Simulation summary

[HSE06+D3(BJ)] Sn3Ti2O10 (#65), [001], [010] shear strain component = +3%: calculated VBM–CBM gap = 3.31 eV
[PBE0] cubic SrF2 (Fm-3m), -2.25% biaxial strain in the (001) plane, other dimensions held: calculated VBM–CBM gap = 10.04 eV
[SCAN] ordered Sn0.125Si0.375Ge0.5 (#8), Cm ordering, 46% unlike pairs: calculated VBM–CBM gap = 0.31 eV
[GW (G0W0@PBE)] 2H-silicon carbide: calculated VBM–CBM gap = 3.17 eV [measured: band gap = 3.3 eV (2H, indirect)]
[GLLB-SC] ZnSe (zinc selenide) (#156), cell parameters taken from ZnS: calculated VBM–CBM gap = 3.13 eV [measured: unstrained ZnSe (F-43m): band gap = 2.58 eV (298 K, direct)]
[HSE06@PBE] perovskite barium zirconium sulfide, biaxially strained by -4.5% in the (010) plane, cell otherwise fixed: calculated VBM–CBM gap = 1.80 eV [measured: unstrained BaZrS3 (Pnma): band gap = 1.94 eV (powder)]
[PBE0@PBE] pyrite-type CdSe2 (#205): calculated VBM–CBM gap = 2.21 eV
[RPBE] C3Si (#115), +1% (001) biaxial strain: calculated VBM–CBM gap = 1.55 eV
[HSE06@PBE] wurtzite aluminum antimonide (#186), biaxially strained by +2% in the (10-10) plane, cell otherwise fixed: calculated VBM–CBM gap = 1.40 eV [measured: unstrained AlSb (phase not stated): band gap = 1.6 eV (indirect, conduction minimum at X)]
[WC] RuWO4 (#65), P = 8 GPa: calculated VBM–CBM gap = 0.00 eV
[PBEsol] PtMg2 (#180), +1% (10-10) biaxial strain: calculated VBM–CBM gap = 0.00 eV
[HSE06@PBE] erniggliite (Tl2As2SnS6): calculated VBM–CBM gap = 1.68 eV [measured: band gap = 1.68 eV (powder, diffuse reflectance)]